CoF2 (P42/mnm): calculated and measured properties

Debye temperature
- expt.: 422.5 K (rutile, 298 K, from elastic constants, from Hill average sound velocities at room temperature, ultrasonic pulse)
- expt.: 428.1 K (rutile, 298 K, from elastic constants, from Hill average sound velocities at room temperature, resonance)
- expt.: 428 K (from elastic constants)
- calculated, PBEsol: 324.2 K
- calculated, r2SCAN: 415.1 K
- calculated, r2SCAN+U: 386 K
- calculated, SevenNet-l3i5 (machine-learned potential): 351.8 K
- calculated, PET-OMat-S (machine-learned potential): 416.1 K
- calculated, PBE: 396.7 K

Lattice constant a
- expt.: 4.7 Å (rutile)
- calculated, optB86b-vdW: 4.675 Å
- calculated, r2SCAN+rVV10: 4.639 Å
- calculated, optB88-vdW: 4.687 Å
- calculated, HSE06: 4.714 Å
- calculated, PBE0: 4.712 Å
- calculated, AM05: 4.668 Å
- calculated, LDA: 4.773 Å
- calculated, PBE+U: 4.779 Å
- calculated, rev-vdW-DF2: 4.68 Å
- calculated, PBEsol: 4.622 Å
- calculated, PBE: 4.736 Å
- calculated, r2SCAN: 4.663 Å
- calculated, vdW-DF2: 4.781 Å
- calculated, LAK: 4.697 Å

Transverse speed of sound
- expt.: 2.922 km/s (rutile, 298 K, isotropic Hill average from single-crystal elastic constants, resonance)
- expt.: 2.866 km/s (rutile, 298 K, isotropic Hill average from single-crystal elastic constants, ultrasonic pulse)
- expt.: 2.92 km/s (rutile, polycrystal)
- calculated, r2SCAN+U: 2.61 km/s
- calculated, PET-OMat-S (machine-learned potential): 2.861 km/s
- calculated, PBEsol: 2.163 km/s
- calculated, r2SCAN: 2.796 km/s
- calculated, SevenNet-l3i5 (machine-learned potential): 2.408 km/s
- calculated, PBE: 2.708 km/s